Simulation summary

With vdW-DF2, we obtain for HfSn2PtSe8 (P2/m) (remark: without LO-TO splitting) a highest zone-center phonon frequency of 198 cm-1.

Calculations on Na₂PdO₃ (C2/m) with MACE-MPA-0 (machine-learned potential) (remark: without LO-TO splitting) yield a highest zone-center phonon frequency of 503 cm-1.

Calculations on ScVCu₄Ga₂ (P4/mmm) with MACE-MPA-0 (machine-learned potential) (remark: not the ground state; without LO-TO splitting) yield a highest zone-center phonon frequency of 231 cm-1.

Calculations on KLiMg₃O₄ (Cm) with MACE-MPA-0+D3(BJ) (machine-learned potential) (remark: without LO-TO splitting) yield a highest zone-center phonon frequency of 617 cm-1.

Calculations on HfZrAg (I4mm) with N12 (remark: without LO-TO splitting) yield a highest zone-center phonon frequency of 183 cm-1.

Calculations on Co₃Pt₄Cu₅ (P3m1) with DFT-PBEsol (remark: without LO-TO splitting) yield a highest zone-center phonon frequency of 306 cm-1.

Calculations on B₄P₃As (P3m1) with PET-OMat-S (machine-learned potential) (remark: without LO-TO splitting) yield a highest zone-center phonon frequency of 771 cm-1.

Calculations on Ir5CoAl4 (P4/mmm) with PET-OMat-S (machine-learned potential) (remark: without LO-TO splitting) yield a highest zone-center phonon frequency of 424 cm-1.

With SevenNet-l3i5 (machine-learned potential), we obtain for RuNi₆Cu₅ (Immm) (remark: without LO-TO splitting) a highest zone-center phonon frequency of 270 cm-1.

Calculations on Y₈Ni (P6̄2m) with SevenNet-l3i5 (machine-learned potential) (remark: without LO-TO splitting) yield a highest zone-center phonon frequency of 136 cm-1.

With PET-OMat-S (machine-learned potential), we obtain for CoRuAs₂ (P2₁/m) (remark: without LO-TO splitting) a highest zone-center phonon frequency of 278 cm-1.

Calculations on LaGa₂ (P6/mmm) (uniaxial [11̄00] strain of +1%) with PET-OMat-S (machine-learned potential) (remark: without LO-TO splitting) yield a highest zone-center phonon frequency of 231 cm-1.

With DFT-PBEsol, we obtain for rutile MgF₂ ((001) plane strained biaxially by -3%, remaining dimensions unchanged) (remark: without LO-TO splitting) a highest zone-center phonon frequency of 560 cm-1. As measured, unstrained MgF2 (rutile, P42/mnm) has a highest zone-centre phonon of 511.2 cm⁻¹ (single crystal, 300 K, Raman spectroscopy).

With MACE-MPA-0 (machine-learned potential), we obtain for UPS (I4/mmm) (remark: without LO-TO splitting) a highest zone-center phonon frequency of 288 cm-1.

Calculations on Sr7In3O2 (Cmmm) with MACE-MPA-0 (machine-learned potential) (remark: without LO-TO splitting) yield a highest zone-center phonon frequency of 258 cm-1.

Calculations on Li₉BiSb₂ (Immm) with DFT-PBEsol (remark: without LO-TO splitting) yield a highest zone-center phonon frequency of 399 cm-1.

With rVV10, we obtain for B2 UBi (remark: without LO-TO splitting) a highest zone-center phonon frequency of 91 cm-1.

With MACE-MPA-0 (machine-learned potential), we obtain for Ce₃LuTe₂SeS (Pm) (remark: without LO-TO splitting) a highest zone-center phonon frequency of 267 cm-1.

With PET-OMAD-S (machine-learned potential), we obtain for Zr2N2Te (P-3m1) (remark: without LO-TO splitting) a highest zone-center phonon frequency of 543 cm-1.

With PET-OMat-S (machine-learned potential), we obtain for Y2ScGaN4 (Pmm2) (remark: without LO-TO splitting) a highest zone-center phonon frequency of 596 cm-1.

With vdW-DF-C09, we obtain for Ir₂CuAl (P4/mmm) (remark: without LO-TO splitting) a highest zone-center phonon frequency of 334 cm-1.

With DFT-PBEsol, we obtain for Mn₅Zn (Cmmm) (remark: without LO-TO splitting) a highest zone-center phonon frequency of 318 cm-1.

With DFT-HSE06, we obtain for Ir₇Cd (Fm3̄m) (remark: without LO-TO splitting) a highest zone-center phonon frequency of 241 cm-1.

With DFT-PBEsol, we obtain for NiGe₂ (C2/m) (remark: without LO-TO splitting) a highest zone-center phonon frequency of 277 cm-1.